When NiTa2O6 (P42/mnm) is measured, the ordered moment is 1.6 μB (for Ni, 1.5 K, neutron powder diffraction). At the LAK level, trirutile-type nickel tantalate shows a spin moment of nickel of 1.71 μ_B. According to r2SCAN, alpha-anhydrous cadmium sulfate has a cohesive energy of 4.07 eV atom⁻¹. At the PET-OMATPES (a learned potential that was trained on r2SCAN), at its own relaxed structure and not DFT's level, inverse Heusler Fe2CoGa shows a formation enthalpy of -0.14 eV atom⁻¹. In the lab, HoPO4 (I41/amd) shows a volume of 11.86 Å³/atom (diffraction). At the vdW-DF3-opt2 level, holmium(III) phosphate (I41/amd) shows a volume of 11.8 Å^3/atom. At the rev-vdW-DF2 level, CsCl-type caesium auride shows a formation enthalpy of -0.37 eV atom⁻¹. At the revPBE+D3 level, β-Bi2Mo2O9 (remark: D3 may have made this false; without LO-TO splitting) shows a highest-frequency Γ mode without LO–TO splitting of 900 cm⁻¹. When CaTaO2N (orthorhombic perovskite, Pnma) is measured, the band gap is 2.4 eV (powder, diffuse reflectance). At the HSE06 level, CaTaO2N (Pmc21) (on the r2SCAN structure) shows a computed E_gap of 2.68 eV. When ZnS (F-43m) is measured, the refractive index is 2.37 (at 589 nm). When ZnS (wurtzite, P63mc) is measured, the size of the birefringence is 0.004 (single crystal, at 1400 nm). At the r2SCAN with independent particles and r2SCAN's gap, at long wavelengths level, sphalerite (zinc monosulfide) (r²SCAN-relaxed geometry) shows a refractive index of 2.37 and a double refraction of 0.000. At the vdW-DF3-opt2 level, MoI2 (Cmce) shows a computed E_gap of 1.60 eV. When BaSO4 (Pnma) is measured, a = 8.884, b = 5.456, c = 7.157 Å (diffraction, on the paper's own axes). At the rVV10 level, BaSO4 (Pnma) shows a lattice parameter a of 8.924 Å, a length of lattice vector b of 5.473 Å and a unit-cell edge length c of 7.190 Å. According to PBE, wolframite-type MgMoO4 (P2/c) has an optical dielectric constant of 4.76. According to PET-OMAD, harmonic, on a structure that the potential relaxed and DFT didn't, disodium trititanate (P21/m) (remark: without LO-TO splitting) has a highest-frequency Γ mode without LO–TO splitting of 886 cm⁻¹. As measured, Na2S (Fm-3m) has a formation enthalpy of -89.8 kcal/mol (291 K). According to r2SCANh, antifluorite Na2S (Fm-3m) has a formation enthalpy of -1.29 eV atom⁻¹. According to PBE, Ba3Bi2TeO9 (P-3c1) has a formation enthalpy of -1.90 eV atom⁻¹. As measured, CuCl (F-43m) has a zone-centre TO phonon of 181 cm⁻¹ (single crystal). According to vdW-DF3-opt2, zinc-blende copper monochloride (F-43m) has a zone-center transverse-optic mode frequency ωTO of 152 cm⁻¹. Measurements on Ba2SiO4 (Pnma) find a formation enthalpy of -2287.8 kJ/mol (298 K). According to r2SCAN, β-K2SO4-type dibarium silicate has a formation enthalpy of -3.26 eV atom⁻¹. According to PBEsol, Ba3Zr2S7 (P42/mnm) has a formation enthalpy of -1.94 eV atom⁻¹. According to B3LYP, orthorhombic barium dihydride has a computed direct band gap of 5.07 eV. According to optB88-vdW, NaCeP2Se6 (P21/c) has a formation enthalpy of -0.77 eV atom⁻¹. At the vdW-DF3-opt2 level, Ba2BiInSe5 (Cmc21) shows a formation enthalpy of -1.26 eV atom⁻¹. According to r2SCAN0, rock-salt lanthanum monophosphide (Fm-3m) (r²SCAN-relaxed geometry) has a computed direct band gap of 1.29 eV. In experiments on KB6 (Pm-3m), a = 4.233 Å (cubic). At the r2SCAN+D4 level, potassium hexaboride (Pm-3m) shows a lattice parameter a of 4.200 Å. Measurements on Mg2Sn (Fm-3m) find a shear modulus of 34.2 GPa (Voigt average from measured stiffnesses), a C11 of 82.4 GPa (300 K) and a C12 of 20.8 GPa (sound velocities). At the RPBE level, cubic dimagnesium stannide shows an isotropic modulus of rigidity of 27.1 GPa, an isotropic Young's modulus of 65.8 GPa, an orientation-averaged Poisson's ratio of 0.214, a C11 of 68.8 GPa, a C12 of 23.0 GPa and a C13 of 23.0 GPa. When AgGaS2 (I-42d) is measured, the C33 is 75.8 GPa (chalcopyrite, Brillouin scattering), the C44 is 24.1 GPa (tetragonal, single crystal, 298 K) and the C66 is 30.8 GPa (chalcopyrite, Brillouin scattering). At the vdW-DF3-opt2 level, chalcopyrite AgGaS2 (I-42d) shows a C33 of 75.8 GPa, a C44 of 20.5 GPa and a C66 of 32.1 GPa. In the lab, MnCl2 (R-3m) shows a = 3.711, c = 17.59 Å (scacchite, 298 K, X-ray diffraction). According to revPBE+D3, scacchite (MnCl2) (R-3m) (remark: D3 may have made this false) has a lattice parameter a of 3.632 Å and a unit-cell edge length c of 17.217 Å. Measurements on NaSc(SeO3)2 (Pnma) find a volume of 14.24 Å³/atom (298 K, diffraction). According to HSE06+D3, NaSc(SeO3)2 (Pnma) has a volume of 13.8 Å^3/atom. Experimentally, Bi2S3 (Pnma) has an electronic permittivity of 10.9 (orthorhombic). At the HSE06 level, bismuthinite (Bi2S3) (Pnma) shows an optical dielectric constant of 10.0. Measurements on RuSe2 (Pa-3) find a band gap of 0.9 eV. At the HSE06 with spin-orbit coupling level, cubic ruthenium diselenide (r²SCAN-relaxed geometry) shows a computed E_gap of 1.23 eV. According to PBE+D3, Ba2ZnSi2O7 (C2/c) has a formation enthalpy of -2.81 eV atom⁻¹. According to AM05, NaCrSi2O6 (C2/c) has a computed E_gap of 1.54 eV. In experiments on Mg (P63/mmc), the highest zone-centre phonon is 7.23 THz (hcp, 290 K, Γ3+ mode, from force-constant fit to measured phonon data). At the AM05 level, hcp elemental magnesium (P63/mmc) (remark: without LO-TO splitting) shows a highest-frequency Γ mode without LO–TO splitting of 256 cm⁻¹. Experimentally, NbC (Fm-3m) has a = 4.458 Å (fcc). At the r2SCAN level, rock-salt columbium carbide shows a lattice parameter a of 4.481 Å.